Simulation summary

Within r2SCAN+D3(BJ), K1 Na1 P2 Zn2 in P4mm, tetragonal is found to have a formation energy of -0.53 eV/atom.

lead metastannate in Cmcm, orthorhombic was studied in SevenNet-0 (machine-learned potential), where its formation energy equals -1.44 eV/atom.

O12 Sb3 Sn2 Ta1 in P1, triclinic was studied in DFT-r2SCAN, where its density equals 7.013 g/cm³, its mean distance to the nearest neighbour equals 1.962 Å, its lattice constant a equals 4.841 Å, its lattice constant b equals 5.529 Å, its lattice constant c equals 8.955 Å and its mean distance from Sb to its 6 nearest neighbours equals 2.001 Å.

Within DFT-r2SCAN, antiperovskite Y3AlC is found to have a shear modulus (Hill average) of 69.75 GPa, a Young's modulus (Hill average) of 163.8 GPa, an elastic constant C11 of 184.4 GPa, an elastic constant C12 of 33.40 GPa, an elastic constant C44 of 66.16 GPa and a Poisson's ratio (Hill average) of 0.174.

Within SevenNet-l3i5 (machine-learned potential), Cu1 In1 Ni1 in Amm2, orthorhombic is found to have a volume of 16.5 Å³/atom.

Within SCAN+rVV10, Ag1 Cd1 In1 S3 in Cm, monoclinic is found to have a formation energy of -0.63 eV/atom.

LaPdAl in P-6m2 was studied in MACE-MPA-0 (machine-learned potential), where its shear modulus (Hill average) equals 15.61 GPa, its Young's modulus (Hill average) equals 43.29 GPa, its elastic constant C11 equals 91.37 GPa, its elastic constant C12 equals 75.37 GPa, its elastic constant C13 equals 51.94 GPa and its elastic constant C33 equals 63.67 GPa.

Within DFT-r2SCAN, C1 Ga1 O1 Sc1 in R-3m, rhombohedral is found to have an electron effective mass of 0.68 m_e.

Within BEEF-vdW, Sr9Te2Se in C2/m is found to have a formation energy of -0.84 eV/atom.

Within DFT-PBEsol, RbLiZnO2 in P3m1 is found to have a long-wavelength refractive index (mean over directions) of 1.972.

ScAlCl6 in C2 (on the lattice of YAlCl6) was studied in HSE06+D3, where its lowest optical phonon at the zone centre (negative if imaginary) equals 86.37 cm⁻¹.

Cu2 Sc3 Zr1 in P4/mmm, tetragonal (+2.4% (001) biaxial strain, out-of-plane dimension fixed) was studied in DFT-PBEsol (remark: without LO-TO splitting), where its highest zone-center phonon equals 213 cm-1.

Cl1 I5 In2 Pb1 in P1, triclinic was studied in DFT-HSE06 (remark: doubtful: it includes the strain energy of another functional's geometry), where its energy of mixing from In2PbI6 and In2PbCl6 in the R3 structure equals 9.640 meV/atom.

Cr1 O2 Sn1 in P63/mmc, hexagonal (-0.75% (11-20) biaxial strain) was studied in DFT-r2SCAN, where its magnetic moment equals 0.74 μB/atom.

wurtzite BP in P63mc (-3% biaxial strain in the (0001) plane) was studied in M06-HF, where its calculated smallest direct gap equals 7.521 eV. Experiment gives BP (F-43m) a smallest direct gap of 4.25 eV (film, photo- and electroreflectance).

Within PET-MAD-S 1.6 (machine-learned potential), PbAg2Se2 in P-3m1 is found to have a shear modulus (Hill average) of 15.84 GPa, a Young's modulus (Hill average) of 43.15 GPa, an elastic constant C11 of 72.99 GPa, an elastic constant C12 of 41.14 GPa, an elastic constant C13 of 42.11 GPa and an elastic constant C33 of 71.87 GPa.